Benchmark for Pb4Cu(SO4)2(OH)6 (P-1)

Volume: experiment: 12.11 Å³/atom (diffraction) | calculated: r2SCAN+rVV10 11.9 Å³/atom; r2SCAN+U 12.24 Å³/atom; r2SCAN 12.24 Å³/atom
Density: experiment: 5.98 g/cm³ (chenite) | calculated: r2SCAN+rVV10 6.13 g/cm³; r2SCAN 5.96 g/cm³; r2SCAN+U 5.96 g/cm³